Computed values

[DFT-HSE06] Sr₂CeO₄ (distrontium cerate) (Pbam): lattice constant a = 6.097 Å, lattice constant b = 10.37 Å, lattice constant c = 3.593 Å, density = 5.548 g/cm³, mean distance to the nearest neighbour = 2.302 Å, shortest distance between two atoms = 2.170 Å
[DFT-r2SCAN] AlIn₂As₃ (P2₁), substitutional silicon on the aluminum site, 1 out of 4: lattice constant a = 4.255 Å, lattice constant b = 6.863 Å, lattice constant c = 11.08 Å, mean distance from the doped site to its 4 nearest neighbours = 2.430 Å, change in volume per atom = 0.163 %
[DFT-r2SCAN] TiV2Mn (Immm): lattice constant a = 2.944 Å, lattice constant b = 4.156 Å, lattice constant c = 8.615 Å, density = 6.449 g/cm³, mean distance to the nearest neighbour = 2.499 Å, mean distance from Ti to its 14 nearest neighbours = 2.754 Å
[DFT-r2SCAN] ZnTi₃N (Pm3̄m): lattice constant a = 4.086 Å
[DFT-r2SCAN] RuLa₂BaO₆ (R3̄): lattice constant a = 6.292 Å, lattice constant c = 13.93 Å
[DFT-r2SCAN] GaBiO₂S (P4mm), substitutional arsenic on the sulfur site, 1 out of 6: lattice constant a = 3.787 Å, lattice constant c = 5.723 Å, mean distance from the doped site to its nearest neighbour = 2.348 Å, change in volume per atom = 1.396 %
[DFT-r2SCAN] GaLaGe (P3m1): lattice constant a = 4.230 Å, lattice constant c = 4.594 Å
[DFT-PBEsol] Cu₂AgLaF₈ (C2): lattice constant a = 7.960 Å, lattice constant b = 10.29 Å, lattice constant c = 5.629 Å
[DFT-r2SCAN] hexagonal lithium manganese borate (remark: not the ground state): lattice constant a = 8.152 Å, lattice constant c = 3.135 Å [experimental value: a = 8.172, c = 3.147 Å (diffraction)]
[DFT-r2SCAN] Cd₇S₂Te₅ (R3m): lattice constant a = 4.499 Å, lattice constant c = 77.27 Å
[DFT-r2SCAN] Mn5Si3-type pentaniobium trisilicide, substitutional indium on the silicon site, 1 out of 12: lattice constant a = 7.586 Å, lattice constant c = 5.274 Å, mean distance from the doped site to its 11 nearest neighbours = 2.893 Å, change in volume per atom = 1.760 %
[DFT-HSE06] Ga₂In₃P₅ (Imm2): lattice constant a = 4.040 Å, lattice constant b = 20.21 Å, lattice constant c = 5.744 Å, density = 4.523 g/cm³, mean distance to the nearest neighbour = 2.428 Å, shortest distance between two atoms = 2.370 Å
[DFT-r2SCAN] K2NiF4-type distrontium ruthenate, substitutional yttrium on the ruthenium site, 1 out of 5: lattice constant a = 3.920 Å, lattice constant c = 12.84 Å, mean distance from the doped site to its 6 nearest neighbours = 2.156 Å, change in volume per atom = 3.985 %
[DFT-r2SCAN] B₄C (boron carbide) (Cm), substitutional germanium on the carbon site (site 1 of 3), 1 out of 12: lattice constant a = 8.790 Å, lattice constant b = 5.633 Å, lattice constant c = 5.189 Å, mean distance from the doped site to its 6 nearest neighbours = 2.011 Å, change in volume per atom = 3.243 %
[DFT-r2SCAN] Si6Ge5Sn (Pm): lattice constant a = 6.898 Å, lattice constant b = 3.978 Å, lattice constant c = 9.743 Å
[DFT-PBEsol] Au₂SrP (I4̄m2): lattice constant a = 4.349 Å, lattice constant c = 9.464 Å, density = 9.509 g/cm³, mean distance to the nearest neighbour = 2.590 Å, shortest distance between two atoms = 2.382 Å